Calculated properties

| crystal | space group | case | experimental value | theory | remark | result |
|---|---|---|---|---|---|---|
| Al6Te2Se3S | P3m1 | +1% biaxial strain in the (0001) plane | - | PET-OMAD-S+D3(BJ) (machine-learned potential) | - | strain energy per atom 1.632 meV/atom; average in-plane stress (σxx + σyy)/2 (tensile > 0) 1.022 GPa |
| ZnTe | P6_422, #181 | ε_biax = -3.6% in the (11-20) plane, all other strains zero | unstrained ZnTe (zinc blende, F-43m): hole mass = 0.6 m_e (single value) | HLE17 | - | orientationally averaged effective hole mass (harmonic average) 0.219 m_e |
| Hf5C4O | R-3m, #166 | in the Ti5C4O lattice | - | PBEsol | - | bulk modulus 521 GPa |
| SrB2S4 | I4/m | - | SrB2S4 (R-3): volume = 21.93 Å³/atom (diffraction) | PET-MAD-S 1.6 (machine-learned potential) | - | volume 19.6 Å3/atom |
| AgSnTlS3 | Cmcm, #63 | ε_biax = +1.6% in the (001) plane, all other strains zero | - | WC | - | theoretical bandgap energy 0.37 eV |
| Sr2In2Bi | Cmmm, #65 | - | - | BLYP | - | heat of formation -0.61 eV per atom |
| Hg2ZnSb2 | P3m1, #156 | (0001) plane strained biaxially by -1% | - | PET-OMAD-S (machine-learned potential) | - | strain energy per atom 0.983 meV/atom; average in-plane stress (σxx + σyy)/2 (tensile > 0) -0.622 GPa |
| SnSi4C | Imm2, #44 | (001) plane strained biaxially by -3.6% | - | r2SCAN | doubtful | strain energy per atom 24.33 meV/atom |
| Pt3ZrTeSe7 | P3m1, #156 | +3% uniaxial strain parallel to [11-20] | - | r2SCAN+D3(BJ) | - | density of states within about 0.4 eV of the Fermi energy 0.263 states/eV per atom; strain energy per atom 7.362 meV/atom; tension-positive uniaxial stress 3.427 GPa |
| Co4RuNi | P-6m2 | - | - | PBEsol | - | S-wave velocity of the polycrystalline material 3.499 km s⁻¹; ΘD (elastic) 522.6 K |
| In3Al2P4As | Imm2, #44 | - | - | PBEsol | - | minimum optical phonon frequency ω_min at the Γ point (imaginary modes negative) 49.55 cm⁻¹ |
| Zr2CoGe2 | C2/m | - | - | r2SCAN | - | volume 16.8 Å3/atom |
| Cu4Ge2SeSTe4 | Cm | - | - | MS-B86bl | doubtful: it includes the strain energy of another functional's geometry | heat of formation -0.09 eV per atom |
| Fe5Pb | P-3m1 | - | - | PBEsol+DMFT | - | largest paramagnetic-state d-shell local moment at long times 2.384 μ_B; largest instantaneous d-shell moment m_inst 2.653 μ_B |
| Ag3AuHg2O8 | P-1, #2 | - | - | HSE06 | - | largest Hg–ligand distance in the first coordination shell 2.590 angstrom |
| RuNi5Cu4 | P4/mmm, #123 | - | - | SOGGA | - | heat of formation 0.06 eV per atom |
| RuOCl2 | Immm | at 4 GPa | - | optB88-vdW | - | volume 17.0 Å3/atom |
| Hf3TiBi2As2 | P-6m2, #187 | - | - | HSE06 | - | theoretical bandgap energy 0.00 eV |
| K2H4CoS2O10 | P-1 | - | - | LDA+U | - | net magnetic moment μ 0.16 μB per atom |
| Ta2O5 | Cmmm, #65 | - | Ta2O5 (phase not stated): band gap = 4.0 eV (approximate) | HSE06 | - | theoretical bandgap energy 3.57 eV |
| urea phase IV (CH4N2O) | - | under 2 GPa pressure | - | PBEsol+D3 | - | orientationally averaged effective hole mass (harmonic average) 3.073 m_e |
| C6H12N4O8Ge | P-1, #2 | - | - | rVV10 | - | heat of formation -0.36 eV per atom |
| CsVN2 | Fd-3m, #227 | - | - | PET-MAD-S 1.6 (machine-learned potential) | - | volume 18.0 Å3/atom |
| TaNbCo4Mo2 | P-4m2, #115 | - | - | LAK | - | theoretical bandgap energy 0.00 eV |
| BiTaO4 | Cmc2_1, #36 | - | BiTaO4 (P-1): band gap = 3.06 eV (powder, UV-vis diffuse reflectance) | r2SCAN+rVV10 | - | theoretical Eg^dir 3.521 eV |
| Ba2PbZr3O9 | C2, #5 | - | - | HSE06 | - | theoretical Eg^dir 5.154 eV |
| Y4SiGeTe2 | Imma | Imma order with 62% unlike pairs | - | optB88-vdW | - | density of states within about 0.4 eV of the Fermi energy 0.297 states/eV per atom |
| HfTiRuFe | P4mm, #99 | - | - | r2SCAN | - | heat of formation -0.50 eV per atom |
| Au2LiSb | P4/mmm | - | - | WC | doubtful: it includes the strain energy of another functional's geometry | heat of formation -0.26 eV per atom |
| NaSrHgBi | F-43m | -4.5% biaxial strain in the (001) plane | - | HSE06 | - | theoretical Eg^dir 0.487 eV; orientationally averaged effective hole mass (harmonic average) 0.144 m_e; strain energy per atom 26.24 meV/atom; average in-plane stress (σxx + σyy)/2 (tensile > 0) -3.056 GPa |
| Hf3TiCu6 | Amm2, #38 | in the Hf3TiPt6 lattice | - | r2SCAN | - | net magnetic moment μ 0.20 μB per atom |
| CoPd3Ni4 | I4/mmm, #139 | - | - | PET-OMat-S (machine-learned potential) | - | minimum optical phonon frequency ω_min at the Γ point (imaginary modes negative) 109.2 cm⁻¹ |